Computed values

With DFT (r2SCAN), we obtain for tetragonal Au4Sc in I4/m a formation energy of -0.59 eV/atom. In the lab, it shows a formation enthalpy of -286.5 kJ/mol (high-temperature direct synthesis calorimetry).
Calculations on orthorhombic PtRh3 in Cmmm with DFT (r2SCAN) (remark: without LO-TO splitting) yield a highest zone-center phonon frequency of 236 cm-1.
Calculations on MgSnO3 in R32 with DFT (LDA) yield a formation energy of -2.42 eV/atom.
Calculations on rhombohedral ordered In0.2Ga0.8Sb in R3m (pressure: 3 GPa) with DFT (PBEsol) (remark: without LO-TO splitting) yield a highest zone-center phonon frequency of 230 cm-1.
Calculations on Sr2Au in Fm-3m with DFT (PBEsol) yield an elastic constant C44 of 1.89 GPa and a Poisson's ratio (Hill average) of 0.391.
With SG4, we obtain for monoclinic Li2ZnBrCl3 in Cm a mean electron effective mass of 0.43 m_e.
With DFT (r2SCAN), we obtain for HfTiN2 in I41/amd a phonon-limited resistivity at 300 K of 27.2 μΩ cm.
Calculations on tetragonal ordered AlAs0.5Sb0.5 in P-4m2 (-0.5% axial strain in the [110] direction) with DFT (r2SCAN) yield a lattice constant a of 4.185 Å, a lattice constant c of 5.945 Å, a density of 3.997 g/cm³, a mean distance to the nearest neighbour of 2.535 Å, a shortest distance from As to its first shell of neighbours of 2.502 Å and a longest distance from As to its first shell of neighbours of 2.502 Å.
With mBEEF, we obtain for monoclinic Li2CdSnS3Se in Cm a formation energy of -0.98 eV/atom.
Calculations on rhombohedral BaPdCdGa in R3m (-1% axial strain in the [0001] direction) with hybrid DFT (HSE06) yield a computed band gap of 0.00 eV.
Calculations on tetragonal Cs2CaH2F2 in I4/mmm (pressure: 2 GPa) with PBE0+SOC yield a lowest optical phonon at the zone centre (negative if imaginary) of 54.36 cm⁻¹.
Calculations on trigonal Pd2In3 in P-3m1 with DFT (PBEsol) yield a lowest optical phonon at the zone centre (negative if imaginary) of 91.15 cm⁻¹.
Calculations on Al2ZrO5 in Cmcm (-0.5% biaxial strain in the (001) plane) with DFT (PBEsol) yield an energy relative to the unstrained cell of 0.534 meV/atom and a mean in-plane stress, positive in tension of -1.543 GPa.
With DFT (LDA), we obtain for Nb3Sn2S5Se5 in P3m1 a density of states within about 0.4 eV of the Fermi level of 0.410 states/eV per atom.
With GFN1-xTB (tight binding), we obtain for trigonal Al6P4AsSb in P3m1 a volume of 21.9 Å³/atom.
Calculations on monoclinic La2AlInO6 in P21/c with MACE-MPA-0+D3(BJ) (machine-learned potential) yield a formation energy of -3.14 eV/atom.
With DFT (PBEsol), we obtain for ecandrewsite (ZnTiO3) a formation energy of -2.49 eV/atom. In the lab, it shows a formation enthalpy of -309.1 kcal/mol, or -2.681 eV/atom (298 K).
Calculations on rhombohedral ordered Mg0.8Zn0.2S in R3m with PET-MAD-S 1.6 (machine-learned potential) yield a volume of 22.0 Å³/atom.
Calculations on orthorhombic V4FeMo3 in Fmmm with HISS yield a density of states within about 0.2 eV of the Fermi level of 0.455 states/eV per atom.
With DFT (PBEsol), we obtain for Y2ScInN4 in P4/mmm a bulk modulus of 176 GPa.
With r2SCAN+D3(BJ), we obtain for monoclinic TiPt2S2Se4 in Cm a mean distance from the Ti site to its 6 nearest neighbours of 2.504 Å.
Calculations on monoclinic CaIn2O4 in P21/m with DFT (LDA) yield a volume of 13.8 Å³/atom.
Calculations on cubic TiAuGa in F-43m with DFT (LDA) yield a volume of 17.8 Å³/atom.
With optPBE-vdW, we obtain for orthorhombic Zr4PdZn in Cmmm a density of states within about 0.2 eV of the Fermi level of 0.639 states/eV per atom.
Calculations on trigonal BaSrAg2P2 in P-3m1 with PET-OMAD-S (machine-learned potential) yield a lowest optical phonon at the zone centre (negative if imaginary) of 76.29 cm⁻¹.
With mBEEF, we obtain for Ga2Al2N3P in Cmm2 (remark: doubtful) a hole mass (harmonic mean over directions) of 0.404 m_e.
Calculations on Ca2TiSnO6 in Fm-3m with DFT (LDA) yield a highest zone-centre vibration of the computed cell of 899.4 cm⁻¹.
With HSE06+BSE, we obtain for zircon-type ScVO4 in I41/amd (pressure: 4 GPa) a binding energy of the lowest direct exciton of 0.469 eV and a refractive index at 589 nm with excitons of 2.304.
With rVV10, we obtain for TiSnPtSe6 in P3m1 (+2.4% biaxial strain in the (0001) plane) (remark: without LO-TO splitting) a highest zone-center phonon frequency of 233 cm-1.
Calculations on tetragonal InAl2PAs2 in I-4m2 with DFT (LDA) yield an elastic constant C13 of 58.35 GPa, an elastic constant C33 of 105.1 GPa, an elastic constant C44 of 48.68 GPa, a Poisson's ratio (Hill average) of 0.286, a Vickers hardness (empirical estimate) of 5.682 GPa and a longitudinal speed of sound in a polycrystal of 5.462 km/s.
Calculations on tetragonal MgAl2Se4 in I-4 with DFT (r2SCAN) yield a mean electron effective mass of 0.33 m_e.
With hybrid DFT (HSE06), we obtain for rhombohedral MgB2GeO6 in R-3 ((11-20) biaxial strain, ε = +3%) a computed band gap of 6.25 eV.